DFT results

With HSE06, we obtain for Pt substituting for Fe in Be12Fe [I4/mmm] (1 in 4) a density of states within about 0.4 eV of the Fermi energy of 0.130 states/eV per atom. Calculations on a Zn$_\text{Ag}^{×}$ center (site 2 of 3) in tetragonal La$_{2}$Ag$_{4}$ZnGa$_{3}$ [No. 115] (cell size N$_{atoms}$ = 30) with BEEF-vdW yield a density of states within about 0.4 eV of the Fermi energy of 0.658 states/eV per atom. With SCAN+rVV10, we obtain for rhombohedral Mg$_{3}$Zn$_{8}$Al [No. 160] (remark: doubtful) a density of states within about 0.4 eV of the Fermi energy of 0.252 states/eV per atom. Calculations on Y3Cu2Ga7 [R-3m] with optB88-vdW yield a density of states within about 0.4 eV of the Fermi energy of 0.347 states/eV per atom. Calculations on tetragonal MoNi$_{9}$Al$_{2}$ [No. 123] with PBEsol (remark: doubtful: the average over energy may be far from the value at the Fermi level itself, and can even change the other way) yield a density of states within about 0.4 eV of the Fermi energy of 0.682 states/eV per atom. Calculations on a B$_\text{i}^{×}$ center in hexagonal Sc$_{2}$HfB$_{6}$ [No. 191] (cell size N$_{atoms}$ = 27) with r2SCAN+SOC yield a density of states within about 0.4 eV of the Fermi energy of 0.174 states/eV per atom. With TASK, we obtain for tetragonal NbPt$_{12}$Zn$_{3}$ [No. 123] a density of states within about 0.4 eV of the Fermi energy of 0.614 states/eV per atom. Calculations on Pt6Cu5As [Immm] with HSE06 yield a density of states within about 0.4 eV of the Fermi energy of 0.295 states/eV per atom. Calculations on trigonal Sc$_{9}$SbGe$_{6}$ [No. 162] (far configuration) with HSE12 yield a density of states within about 0.4 eV of the Fermi energy of 0.401 states/eV per atom. Calculations on tetragonal DyTi$_{2}$Ga$_{4}$ [No. 139] with MGGAC yield a density of states within about 0.4 eV of the Fermi energy of 0.821 states/eV per atom, a spin polarization near E$_{F}$ of -34.55 % and a maximum local spin moment of 4.824 μB. With BEEF-vdW, we obtain for monoclinic ZrRuSi [No. 11] a density of states within about 0.4 eV of the Fermi energy of 0.521 states/eV per atom. With r2SCAN-L, we obtain for an Ag$_\text{Si}$ center in tetragonal Ta$_{2}$Si [No. 140] (1 of 8 replaced) a density of states within about 0.4 eV of the Fermi energy of 0.595 states/eV per atom. With HSE06, we obtain for a Pd$_\text{Cu}$ center (site 2 of 2) in tetragonal Cu$_{3}$Al [No. 139] (dopant: Pd, 16.7%) a density of states within about 0.4 eV of the Fermi energy of 0.254 states/eV per atom. Measurements on SrVO2H (P4/mmm) find an ordered moment of 1.56 μB (for V). Calculations on tetragonal SrVO$_{2}$H [No. 123] with HSE06 yield a density of states within about 0.4 eV of the Fermi energy of 0.006 states/eV per atom and a maximum local spin moment of 1.489 μB. Calculations on a Cd$_\text{Co}$ center in tetragonal Co$_{2}$ZrSi$_{2}$ [No. 139] (dopant: Cd, 10%) with r2SCAN yield a density of states within about 0.4 eV of the Fermi energy of 0.563 states/eV per atom. Calculations on Au substituting for Ni in ZrNi2Si2 [I4/mmm] (1 in 10) with vdW-DF3-opt1 yield a density of states within about 0.4 eV of the Fermi energy of 0.564 states/eV per atom. Calculations on a V$_\text{Ni}^{×}$ center in monoclinic Y$_{3}$Co$_{7}$Ni$_{2}$ [No. 12] (cell size N$_{atoms}$ = 36) with r2SCAN yield a density of states within about 0.4 eV of the Fermi energy of 0.892 states/eV per atom, a spin polarization near E$_{F}$ of -55.67 %, a total spin magnetic moment of the cell of 29.06 μB and a maximum local spin moment of 1.740 μB. With OFR2, we obtain for a V$_\text{O}^{×}$ center in hexagonal Ti$_{5}$Si$_{3}$O [No. 193] (cell size N$_{atoms}$ = 36) a density of states within about 0.4 eV of the Fermi energy of 0.567 states/eV per atom. Calculations on a neutral C vacancy (site 2 of 2) in Nb5TiC6 [C2/m] (36-atom cell) with r2SCAN+SOC yield a density of states within about 0.4 eV of the Fermi energy of 0.329 states/eV per atom. With r2SCAN, we obtain for K2ZrTaO6 [Fm-3m] a density of states within about 0.4 eV of the Fermi energy of 0.476 states/eV per atom. Calculations on trigonal Zr$_{5}$Te$_{6}$ [No. 164] with AM05 yield a density of states within about 0.4 eV of the Fermi energy of 0.619 states/eV per atom. With PBEsol, we obtain for tetragonal Mo$_{2}$C [No. 140] a density of states within about 0.4 eV of the Fermi energy of 0.615 states/eV per atom. With PBEsol, we obtain for a V$_\text{Al}^{×}$ center (8-fold site) in cubic Fe$_{2}$AlSi [No. 221] (cell size N$_{atoms}$ = 32) a density of states within about 0.4 eV of the Fermi energy of 0.809 states/eV per atom, a spin polarization near E$_{F}$ of -39.97 %, a total spin magnetic moment of the cell of 6.493 μB and a maximum local spin moment of 0.740 μB. With PBEsol, we obtain for a V$_\text{Al}^{×}$ center (next to 3 Co and 3 Cu) in trigonal Hf$_{2}$CoCu$_{3}$Al$_{2}$ [No. 156] (cell size N$_{atoms}$ = 32) a density of states within about 0.4 eV of the Fermi energy of 0.570 states/eV per atom. Calculations on rhombohedral Nb$_{2}$Cr$_{3}$Co [No. 166] with PBEsol yield a density of states within about 0.4 eV of the Fermi energy of 1.348 states/eV per atom. With r2SCAN+SOC, we obtain for a Ga$_\text{Zn}$ center in tetragonal Pt$_{2}$CuZn [No. 123] (1 of 8 replaced) (remark: doubtful: the average over energy may be far from the value at the Fermi level itself, and can even change the other way) a density of states within about 0.4 eV of the Fermi energy of 0.473 states/eV per atom. With HISS, we obtain for rhombohedral Na$_{3}$Pt$_{10}$Si$_{5}$ [No. 155] a density of states within about 0.4 eV of the Fermi energy of 0.261 states/eV per atom. Calculations on an Ag$_\text{Cu}$ center (7-fold site) in rhombohedral Sc$_{3}$Cu$_{7}$Zn$_{2}$ [No. 166] (dopant: Ag, 4.76%) with vdW-DF2 yield a density of states within about 0.4 eV of the Fermi energy of 0.736 states/eV per atom. With HSE06, we obtain for a P$_\text{C}$ center in hexagonal Hf$_{2}$ZnC [No. 194] (1 of 8 replaced) a density of states within about 0.4 eV of the Fermi energy of 0.419 states/eV per atom. Calculations on hexagonal Pd$_{6}$Sn$_{2}$Te [No. 189] with mTASK yield a density of states within about 0.4 eV of the Fermi energy of 0.325 states/eV per atom. Calculations on rhombohedral ordered NiSi$_{0.125}$Ge$_{0.875}$ [No. 146] with r2SCAN yield a density of states within about 0.4 eV of the Fermi energy of 0.433 states/eV per atom and a mixing enthalpy with respect to P213 NiSi and P213 NiGe of 6.322 meV atom⁻¹. With r2SCAN, we obtain for Fe4Pd2Pt3 [Fmm2] a density of states within about 0.4 eV of the Fermi energy of 0.705 states/eV per atom and a spin polarization near E$_{F}$ of -52.01 %.